ZrNb3N3 [Pm-3m, cubic], spin-orbit: if heavy; anisotropic Eliashberg theory in r2SCAN; r2SCAN superconducting critical temperature from the anisotropic Eliashberg equations with any spin–orbit coupling (SOC) correction applied 10.8 K
Zn2SnSeSCl4 [Pcca, orthorhombic]; r2SCAN+rVV10; bulk modulus B 23 GPa
Nb2CuZn3 [P6_3/mmc, hexagonal]; DFT-r2SCAN; mean atomic volume 14.4 Å3/atom
ZrOsSb [F-43m, cubic], (110) surface; DFT-r2SCAN; specific surface energy 1.50 J m⁻²
Cd2Hf2(CN2)3N2 [R-3m, rhombohedral]; r2SCAN, without spin-orbit coupling, over all directions; electron band mass 0.87 m₀
NaCuSi6As6 [P2/m, monoclinic], bands: hse06, direction: fastest, kelvin: 300, field: 100, length: 50; ensemble Monte Carlo (on r2SCAN's valleys corrected by HSE06); electron peak velocity v_peak 1.03 10⁷ cm/s; field required for 90% of maximum electron velocity 38 kV/cm; relative decrease in electron velocity between the peak-velocity field and twice that field 11 %; electron drift velocity at 100 kV/cm 0.96 10⁷ cm/s; average energy per electron in an electric field of 100 kV/cm 0.206 eV; average electron velocity over the first 50 nm at 100 kV/cm 1.29 10⁷ cm/s
Rb2Sn2S3 [I213]; r2SCAN+rVV10; mean atomic volume 35.1 Å3/atom
ScGa [Cmcm]; DFT-r2SCAN; mean atomic volume 19.9 Å3/atom; vs experiment: volume 19.98 Å³/atom (diffraction)
LaBiBr6 [P-6]; DFT-r2SCAN; mean atomic volume 32.0 Å3/atom
ordered MgSe0.75S0.25 [P-43m, cubic], temperature: 300; DFT-HSE06; κL along the highest-κL direction (BTE, HSE06, 300 K) 16.60 W/mK; HSE06-BTE average κ_lat at 300 K with no isotope scattering 17.78 W/mK; four-phonon scattering fraction for heat-carrying phonons at 300 K (BTE, HSE06) 12.3 %; κ-weighted median phonon MFP (HSE06, BTE, 300 K) 121.1 nm; a-axis lattice thermal conductivity at 300 K (BTE, HSE06) 16.60 W/mK; κph,b (300 K, HSE06 BTE) 16.60 W/mK
MgCdAs4 [F222]; r2SCAN+rVV10; magnetization M 0.00 μB per atom
La2RuN3 [C2/c, monoclinic], (041) surface; r2SCAN+rVV10; work function 3.17 eV